DFT results

PBEsol predicts that tetragonal Sc2VZn in P4/mmm (remark: not the ground state; doubtful) has a volume per atom of 17.8 A^3/atom.
HSE06+D3(BJ) gives MgSb2F12 in P-1 a volume per atom of 13.4 A^3/atom.
HISS gives monoclinic As2Ca2HgZn in Cm a volume per atom of 24.3 A^3/atom.
r2SCAN gives tetragonal AsTaY in I4/mmm a volume per atom of 20.4 A^3/atom.
OFR2 gives tetragonal Ca2In in I4/mmm a volume per atom of 32.0 A^3/atom. When Ca2In (Pnma) is measured, the volume is 32.53 Å³/atom (diffraction).
HISS gives triclinic As3Mn2P5 in P1 a volume per atom of 15.4 A^3/atom.
PBEsol predicts that AgAlTe2 in I-42d (at 4 GPa) has a volume per atom of 28.0 A^3/atom. When AgAlTe2 (I-42d) at ambient pressure is measured, the volume is 29.31 Å³/atom (diffraction).
PET-OMat-S (machine-learned potential) gives monoclinic Ag2Ga2ScZr in C2/m a volume per atom of 18.7 A^3/atom.
PBEsol predicts that chalcopyrite AgAlS2 (at a pressure of 0.5 GPa) has a volume per atom of 20.5 A^3/atom. As measured, AgAlS2 (I-42d) at ambient pressure has a volume of 20.80 Å³/atom (diffraction).
r2SCAN predicts that orthorhombic Ca2CdMgO4 in Cmmm has a volume per atom of 12.5 A^3/atom.
PET-OMat-S (machine-learned potential) gives rhombohedral As3In7P2Sb2 in R3m (-1.5% [1-100] uniaxial strain) a volume per atom of 30.4 A^3/atom.
r²SCAN+SOC gives orthorhombic Cd2O4Sn in Pbam (ε_biax = -2.4% in the (100) plane) a volume per atom of 12.3 A^3/atom. In experiments on unstrained Cd2O4Sn (Pbam), the volume is 12.51 Å³/atom (diffraction).
r2SCAN gives rhombohedral CInNb2 in R3m a volume per atom of 15.8 A^3/atom.
r2SCAN gives tetragonal Cu2LaLuO2Se2 in P4mm (ε_biax = -2% in the (100) plane) a volume per atom of 16.5 A^3/atom.
vdW-DF3-opt1 predicts that monoclinic Cu2S3Si in Cc has a volume per atom of 17.2 A^3/atom.
optB88-vdW predicts that monoclinic CO2 in C2 has a volume per atom of 9.3 A^3/atom. In experiments on CO2 (Pa-3), the volume is 14.82 Å³/atom (150 K, diffraction).
PBEsol predicts that orthorhombic Cu2SnTe3 in Imm2 (ε_biax = +2% in the (010) plane) has a volume per atom of 28.6 A^3/atom.
PBEsol gives monoclinic BrClF4HfK2 in Cm a volume per atom of 21.7 A^3/atom.
PBEsol predicts that Al2MgO4 spinel (ε_biax = -1% in the (110) plane) has a volume per atom of 9.4 A^3/atom. In experiments on unstrained Al2MgO4 (Fd-3m), the volume is 9.42 Å³/atom (diffraction).
PBEsol gives tetragonal P2SnZn in P-4m2 (ε_biax = +1% in the (001) plane) a volume per atom of 22.5 A^3/atom.
SOGGA11 gives tetragonal AsNb in I4_1md (ε_biax = +1.2% in the (100) plane) a volume per atom of 18.0 A^3/atom. Experimentally, unstrained AsNb (I41md) has a volume of 17.39 Å³/atom (diffraction).
PET-OMat-S+D3(BJ) (machine-learned potential) predicts that tetragonal Mg3Se2Te in I-4m2 has a volume per atom of 28.1 A^3/atom.
PBEsol predicts that tetragonal NbO4Rh in I4_1md has a volume per atom of 11.1 A^3/atom.
r2SCAN predicts that Sc2IrAg in Immm has a volume per atom of 18.0 A^3/atom.
r2SCAN gives rhombohedral Au3KNa2PSb in R3m a volume per atom of 25.0 A^3/atom.
AM05 gives NaLiSrSiO4 in I-4 (-1% biaxial strain in the (001) plane) a volume per atom of 12.0 A^3/atom.
r²SCAN+rVV10+SOC gives monoclinic BrCl4Cs2ITh in Cm a volume per atom of 36.2 A^3/atom.
HSE06 gives Mg2NbPd3 in P4/mmm a volume per atom of 15.7 A^3/atom.
HSE06 predicts that orthorhombic LiPd5 in Cmmm has a volume per atom of 14.5 A^3/atom.
r²SCAN+rVV10 gives tetragonal BiNi5Te2 in I4/mmm a volume per atom of 17.5 A^3/atom.
PBEsol predicts that monoclinic Ba2In3Mg in Cm has a volume per atom of 31.6 A^3/atom.
PET-OMAD-S (machine-learned potential) gives tetragonal CaIrSn in P4/nmm (at a pressure of 4.5 GPa) a volume per atom of 21.2 A^3/atom.